Calculated properties

r²SCAN gives ordered Mg0.25Cd0.375Hg0.375Se in P222 a lattice constant a of 6.086 Å, a lattice constant b of 6.124 Å, a lattice constant c of 12.22 Å, a density of 5.904 g/cm³ and a mean distance to the nearest neighbour of 2.610 Å. GW (G0W0@LDA) predicts that antifluorite Rb2Se in Fm-3m has a calculated band gap of 3.1 eV. r²SCAN gives ordered WSe0.5Te1.5 in P3m1 (7% unlike-species pairs, P3m1 ordering) a calculated band gap of 0.8 eV. r²SCAN gives Cr2ZrCN2 in I4mm a lattice constant a of 3.097 Å, a lattice constant c of 13.05 Å, a density of 6.244 g/cm³, a mean distance to the nearest neighbour of 2.075 Å, a shortest distance from Cr to its first shell of neighbours of 1.973 Å and a longest distance from Cr to its first shell of neighbours of 2.210 Å. HSE06@PBE gives Mg2ZnO3 in P63mc a calculated smallest direct gap of 4.032 eV. SCAN predicts that InPb in R-3m has a density of states at the Fermi level of 0.424 states/eV per atom and a mean Fermi velocity of 13.03 10⁵ m/s. DFT-LDA predicts that zinc-blende Sn0.5Ge0.5 (+3% (001) biaxial strain) has a density of states within about 0.2 eV of the Fermi level of 0.038 states/eV per atom, an energy relative to the unstrained cell of 14.03 meV/atom and a mean in-plane stress, positive in tension of 2.567 GPa. rigid-ion Morse (force field) predicts that ordered Ba0.5Sr0.5TiO3 in Amm2 (biaxially strained by +2.4% in the (001) plane, cell otherwise fixed) (remark: doubtful; without LO-TO splitting) has a top optical phonon of 676 cm⁻¹. PBEsol+D4 predicts that Se in P3121 has an elastic constant C33 of 118.7 GPa, an elastic constant C44 of 49.83 GPa and a Poisson's ratio (Hill average) of 0.226. As measured, it has a C33 of 83.6 GPa (at room temperature, on a single crystal), a C44 of 18.3 GPa (single crystal) and a Poisson's ratio of 0.27 (trigonal, isotropic value calculated from elastic data). MACE-MPA-0 (machine-learned potential) gives Ta7W in Im-3m (+1.5% (001) biaxial strain) an energy relative to the unstrained cell of 5.719 meV/atom and a mean in-plane stress, positive in tension of 3.250 GPa. GGA-PBE predicts that ZrSSe in Cm (remark: doubtful: it includes the strain energy of another functional's geometry) has an energy of formation of -1.5 eV per atom. PBE+D3(BJ) gives ordered MoSe0.75Te1.25 in Pm (+2% (001) biaxial strain) a volume of 23 Å³ per atom.